- PtSn4 (space group Ccce), -3% [001] uniaxial strain: DFT-PBEsol (remark: doubtful: the k-mesh, or the interpolation on it, may be too coarse) energy relative to the unstrained structure 6.379 meV atom⁻¹, longitudinal stress in uniaxial tension (+) or compression (−) -2.901 GPa
- BaPb3 (space group R-3m), +2% [0001] uniaxial strain: TPSS average DOS within approximately ±0.4 eV of the Fermi level 0.509 states/eV per atom, energy relative to the unstrained structure 2.418 meV atom⁻¹, longitudinal stress in uniaxial tension (+) or compression (−) 1.141 GPa
- ScInN2 (space group P4/mmm), -3% uniaxial strain along [110]: PW91 lowest optical phonon frequency at Γ (imaginary shown as negative) 113.1 cm⁻¹
- Pb2SSe (space group P3m1): PET-OMat-S (machine-learned potential) E_f -0.48 eV per atom
- Sb2STe2 (space group R3m), at 6 gigapascals: DFT (LDA) (remark: doubtful: the gap is so narrow that the bands may be crossed or inverted) calculated band gap 0.10 eV
- LaNiBN (space group P4/nmm), +2.4% (110) biaxial strain, out-of-plane dimension fixed: DFT-PBEsol average nearest-neighbor distance 1.910 Å, shortest Ni–X distance (X in the first shell) 2.163 Å, maximum first-shell bond length around nickel 2.163 Å
- LiBi (space group P4/mmm): PW91 average Fermi velocity 13.20 10⁵ m/s
- NaMnO2 (space group P-1), -3.6% biaxial strain in the (001) plane, other dimensions held: PBE+U magnetic moment 0.00 μB per atom
- Ca2ZnO3 (space group P-6m2): SevenNet-0 (machine-learned potential) average volume per atom 15.1 Å^3/atom
- Sr2PdAu3Ge4 (space group Ibam), Ibam chemical order, 50% hetero-pairs: DFT-PBEsol E_f -0.58 eV per atom
- InSc3O6 (space group Cm), in the unit cell of InGa3O6: DFT-PBE (remark: doubtful) orientationally averaged effective hole mass (harmonic average) 1.892 m_e
- Al2Cu (space group C2/m), (001)-plane biaxial strain: +1%: DFT-PBE average DOS within approximately ±0.2 eV of the Fermi level 0.286 states/eV per atom
- iron monoboride (FeB) (space group Pnma), +1% [001] uniaxial strain: DFT-r2SCAN average DOS within approximately ±0.2 eV of the Fermi level 0.592 states/eV per atom, spin polarisation in the vicinity of the Fermi level -33.73 %, largest local spin magnetic moment μ_spin 1.933 μ_B; vs expt.: unstrained FeB (Pnma): ordered moment 1.1 μB (for Fe, 4 K, magnetisation)
- ScCu2AlO4 (space group C2/m), (001)-plane biaxial strain: +0.5%: DFT-PBEsol a 11.47 Å, lattice constant b 3.041 Å, c-axis length 5.278 Å, theoretical density 4.808 g/cm³, average nearest-neighbor distance 1.878 Å, shortest Al–X distance (X in the first shell) 1.903 Å
- GeHf2O6 (space group C2), (100)-plane biaxial strain: +2.4%: DFT-PBE (remark: doubtful) orientationally averaged effective hole mass (harmonic average) 2.774 m_e
- Ag3Cu3Sn2 (space group Amm2): DFT-PBE a 4.502 Å, lattice constant b 11.80 Å, c-axis length 10.36 Å, theoretical density 9.073 g/cm³, average nearest-neighbor distance 2.746 Å, shortest Sn–X distance (X in the first shell) 2.759 Å